Compound & Space group & Case & observed & Functional & Remark & Result \\
\hline
LiCo$_{5}$S$_{8}$ & #216 & temp. 600 K & - & r2SCAN & metallic, and in good metals electrons carry most of the heat; the lattice part leaves out scattering by electrons, so may be too high & lattice thermal conductivity 8.7 W m⁻¹ K⁻¹; lattice thermal conductivity without isotope scattering 8.8 W m⁻¹ K⁻¹; κ$_{L}$ at 100 nm grain size 5.0 W m⁻¹ K⁻¹; phononic thermal diffusivity 3.4 mm²/s; heat capacity at constant volume (C$_{v}$) 2.59 MJ/(m³ K); C$_{v}$-weighted anharmonic phonon linewidth as % of frequency 2.9 \\
LiCaN & Pnma & at 600 K & - & r2SCAN & - & lattice thermal conductivity 4.4 W m⁻¹ K⁻¹; lattice thermal conductivity without isotope scattering 4.4 W m⁻¹ K⁻¹; κ$_{L}$ at 100 nm grain size 3.7 W m⁻¹ K⁻¹; phononic thermal diffusivity 1.6 mm²/s; heat capacity at constant volume (C$_{v}$) 2.75 MJ/(m³ K); C$_{v}$-weighted anharmonic phonon linewidth as % of frequency 4.7 \\
matlockite-type BaIF & P4/nmm & at 600 K & - & r²SCAN+rVV10 & - & lattice thermal conductivity 1.0 W m⁻¹ K⁻¹; lattice thermal conductivity without isotope scattering 1.0 W m⁻¹ K⁻¹; κ$_{L}$ at 100 nm grain size 0.92 W m⁻¹ K⁻¹; phononic thermal diffusivity 0.72 mm²/s; heat capacity at constant volume (C$_{v}$) 1.44 MJ/(m³ K); C$_{v}$-weighted anharmonic phonon linewidth as % of frequency 6.8 \\
B3 Cs1 O9 Zn4 & P2/c & for T = 600 K & - & r2SCAN & - & lattice thermal conductivity 1.0 W m⁻¹ K⁻¹; lattice thermal conductivity without isotope scattering 1.0 W m⁻¹ K⁻¹; κ$_{L}$ at 100 nm grain size 0.96 W m⁻¹ K⁻¹; phononic thermal diffusivity 0.38 mm²/s; heat capacity at constant volume (C$_{v}$) 2.74 MJ/(m³ K); C$_{v}$-weighted anharmonic phonon linewidth as % of frequency 7.4 \\
Ca$_{2}$NAt & #166 & temp. 300 K & - & r2SCAN & - & lattice thermal conductivity 3.4 W m⁻¹ K⁻¹; lattice thermal conductivity without isotope scattering 3.4 W m⁻¹ K⁻¹; κ$_{L}$ at 100 nm grain size 2.4 W m⁻¹ K⁻¹; phononic thermal diffusivity 2.1 mm²/s; heat capacity at constant volume (C$_{v}$) 1.60 MJ/(m³ K); C$_{v}$-weighted anharmonic phonon linewidth as % of frequency 4.3 \\
neodymium orthoniobate & #15 & temp. 600 K & - & r2SCAN & - & lattice thermal conductivity 2.1 W m⁻¹ K⁻¹; lattice thermal conductivity without isotope scattering 2.1 W m⁻¹ K⁻¹; κ$_{L}$ at 100 nm grain size 1.9 W m⁻¹ K⁻¹; phononic thermal diffusivity 0.73 mm²/s; heat capacity at constant volume (C$_{v}$) 2.86 MJ/(m³ K); C$_{v}$-weighted anharmonic phonon linewidth as % of frequency 6.0 \\
Ca$_{3}$Zn$_{2}$P$_{4}$ & #12 & temp. 600 K & - & r2SCAN & - & lattice thermal conductivity 2.0 W m⁻¹ K⁻¹; lattice thermal conductivity without isotope scattering 2.0 W m⁻¹ K⁻¹; κ$_{L}$ at 100 nm grain size 1.6 W m⁻¹ K⁻¹; phononic thermal diffusivity 0.98 mm²/s; heat capacity at constant volume (C$_{v}$) 2.00 MJ/(m³ K); C$_{v}$-weighted anharmonic phonon linewidth as % of frequency 4.4 \\
ZnP2 & Pna21 & at 300 K & ZnP2 (P41212): thermal conductivity = 14 W/(m K) (single crystal, 300 K) & r2SCAN & - & phononic part of the thermal conductivity for heat flow along the crystallographic a axis 20 W m⁻¹ K⁻¹; b-axis lattice thermal conductivity 20 W m⁻¹ K⁻¹; κ$_{lat}$ (c axis) 22 W m⁻¹ K⁻¹ \\
CaTi$_{2}$O$_{5}$ & #59 & temp. 300 K & - & r2SCAN & - & phononic part of the thermal conductivity for heat flow along the crystallographic a axis 8.7 W m⁻¹ K⁻¹; b-axis lattice thermal conductivity 4.9 W m⁻¹ K⁻¹; κ$_{lat}$ (c axis) 4.4 W m⁻¹ K⁻¹ \\
Lu(SeO$_{3}$)Cl & #62 & temp. 300 K & - & r2SCAN & - & lattice thermal conductivity 2.4 W m⁻¹ K⁻¹; lattice thermal conductivity without isotope scattering 2.5 W m⁻¹ K⁻¹; κ$_{L}$ at 100 nm grain size 1.9 W m⁻¹ K⁻¹; phononic thermal diffusivity 1.3 mm²/s; heat capacity at constant volume (C$_{v}$) 1.88 MJ/(m³ K); C$_{v}$-weighted anharmonic phonon linewidth as % of frequency 2.5 \\
Ba$_{3}$PtSe$_{2}$ & #71 & temp. 600 K & - & r²SCAN+rVV10 & - & phononic part of the thermal conductivity for heat flow along the crystallographic a axis 1.6 W m⁻¹ K⁻¹; b-axis lattice thermal conductivity 2.0 W m⁻¹ K⁻¹; κ$_{lat}$ (c axis) 1.6 W m⁻¹ K⁻¹ \\
Ba$_{6}$PdSe$_{5}$ & #12 & temp. 600 K & - & r²SCAN+rVV10 & - & phononic part of the thermal conductivity for heat flow along the crystallographic a axis 2.3 W m⁻¹ K⁻¹; b-axis lattice thermal conductivity 2.1 W m⁻¹ K⁻¹; κ$_{lat}$ (c axis) 2.2 W m⁻¹ K⁻¹ \\